Computed values

Within GGA-PBEsol, Y6BiO12 (R-3) (-1.6% uniaxial strain along [0001]) is found to have a wavenumber of the lowest-lying optical phonon at the Brillouin zone centre (negative if imaginary) of 125.4 1/cm.

Pt3RhCu2Al6 (I4mm) (+2% biaxial strain in the (001) plane) was studied in N12 (remark: doubtful), where its elastic strain energy equals 5.029 meV/atom.

Within HSE, Ba2HfTiRh2P4 (C222) is found to have a formation energy per atom of -1.22 eV/atom.

As measured, CN (Pnnm) has a = 3.935 Å (single crystal, synchrotron single-crystal XRD, on the paper's own axes). CN (Pnnm) was studied in r²SCAN, where its length of lattice vector a equals 3.933 Å, its b equals 5.292 Å, its cell parameter along the c axis equals 2.363 Å, its density ρ equals 3.513 g/cm3, its average nearest-neighbor distance equals 1.426 Å and its mean bond length at the C site for 4-fold coordination equals 1.481 Å.

SrCaHf2N4 (P4mm) was studied in r²SCAN (remark: without LO-TO splitting), where its ω_max(Γ) equals 755 1/cm.

Within optB88-vdW, La2SnSe (R-3m) is found to have a DOS near E_F (about ±0.2 eV) of 0.388 states/eV per atom and an average v_F of 3.787 10⁵ m/s.

Within r²SCAN, Cd2HgTe3 (Cmc21) (remark: without LO-TO splitting) is found to have an ω_max(Γ) of 149 1/cm.

Within r²SCAN, TiMo2Sb (Ama2) is found to have a formation energy per atom of -0.26 eV/atom.